Simulation summary

r2SCAN+rVV10 predicts that GaCd₃Sb₃ [#62] has a formation energy per atom of -0.04 eV atom⁻¹. r2SCAN0 predicts that Be₄BO₈P [#146] has a formation energy per atom of -2.82 eV atom⁻¹. rev-vdW-DF2 predicts that SbSiSeS2 [P-1] has a formation energy per atom of -0.39 eV atom⁻¹. DFT (PBE) gives TlTaCl6 [R-3] a formation energy per atom of -1.34 eV atom⁻¹. r2SCAN meta-GGA gives CoMnSi [#129] a formation energy per atom of -0.38 eV atom⁻¹. r2SCAN+U gives La2CoTcO6 [P21/c] a formation energy per atom of -2.78 eV atom⁻¹. DFT (PBE) gives TiIrCu [I4mm] a formation energy per atom of -0.49 eV atom⁻¹. As measured, NiO (Fm-3m) has a formation enthalpy of -1.242 eV/atom (298 K, Kubaschewski thermochemical tables). r2SCAN+U predicts that NiO [R-3m] has a formation energy per atom of -1.22 eV atom⁻¹. As measured, As2O3 (claudetite, P21/c) has a formation enthalpy of -655.88 kJ/mol (298 K). DFT (PBE) gives arsenic(III) oxide [#13] a formation energy per atom of -1.02 eV atom⁻¹. r2SCAN meta-GGA predicts that sodium silicide [#15] has a formation energy per atom of -0.07 eV atom⁻¹. When VO(PO4) (phase not stated) is measured, the formation enthalpy is -1658.5 kJ/mol, or -2.4556 eV/atom (298 K). r2SCAN+rVV10 gives VO(PO4) [C2] a formation energy per atom of -2.45 eV atom⁻¹. r2SCAN meta-GGA gives Zr2OsPt [Amm2] a formation energy per atom of -0.76 eV atom⁻¹. r2SCAN meta-GGA predicts that RuAg₃O₄ [#2] has a formation energy per atom of -0.56 eV atom⁻¹. r2SCAN meta-GGA gives K₂Rb₂CsBr₅ [#71] a formation energy per atom of -1.99 eV atom⁻¹. r2SCAN+rVV10 gives Pr2BeSb4 [P-4m2] a formation energy per atom of -0.84 eV atom⁻¹. r2SCAN meta-GGA predicts that TlRh [#194] has a formation energy per atom of 0.19 eV atom⁻¹. r2SCANh predicts that CuMnO₅P [#15] has a formation energy per atom of -1.95 eV atom⁻¹. r2SCAN meta-GGA gives LiAg2VO4 [Pc] a formation energy per atom of -1.68 eV atom⁻¹. r2SCAN+rVV10 gives Zn₃Pb₂F₁₂ [#148] a formation energy per atom of -2.39 eV atom⁻¹. r2SCAN+rVV10 gives Os3C4O4I8 [P-1] a formation energy per atom of -0.41 eV atom⁻¹. r2SCAN+U predicts that FeMnSiO₄ [#74] has a formation energy per atom of -2.33 eV atom⁻¹. r2SCAN meta-GGA gives TcH2 [Fm-3m] a formation energy per atom of 0.16 eV atom⁻¹. Experiment gives Sb2O3 (Fd-3m) a formation enthalpy of -1423.2 kJ/mol for Sb4O6 (cubic, 298 K). DFT (PBE) gives senarmontite (antimony(III) oxide) a formation energy per atom of -1.28 eV atom⁻¹. r2SCAN meta-GGA predicts that Fe₂LiN₂ [#115] has a formation energy per atom of -0.09 eV atom⁻¹. r2SCAN meta-GGA predicts that Al₃Os₂ [#139] has a formation energy per atom of -0.56 eV atom⁻¹. r2SCAN+U+rVV10 gives Cs2CrTiCl6 [C2/m] a formation energy per atom of -1.96 eV atom⁻¹. r2SCAN meta-GGA gives AlLi₃S₃ [#5] a formation energy per atom of -1.46 eV atom⁻¹. DFT (PBE) gives V6AlP [Pm-3] a formation energy per atom of -0.38 eV atom⁻¹. r2SCAN meta-GGA gives EuB₂O₃F₂ [#150] a formation energy per atom of -3.09 eV atom⁻¹. r2SCAN meta-GGA gives PuCr₂O₇ [#36] a formation energy per atom of -2.33 eV atom⁻¹. r2SCAN+U gives iron(II) phosphite [#2] a formation energy per atom of -1.76 eV atom⁻¹. r2SCAN meta-GGA gives BaLiI₃ [#63] a formation energy per atom of -1.80 eV atom⁻¹.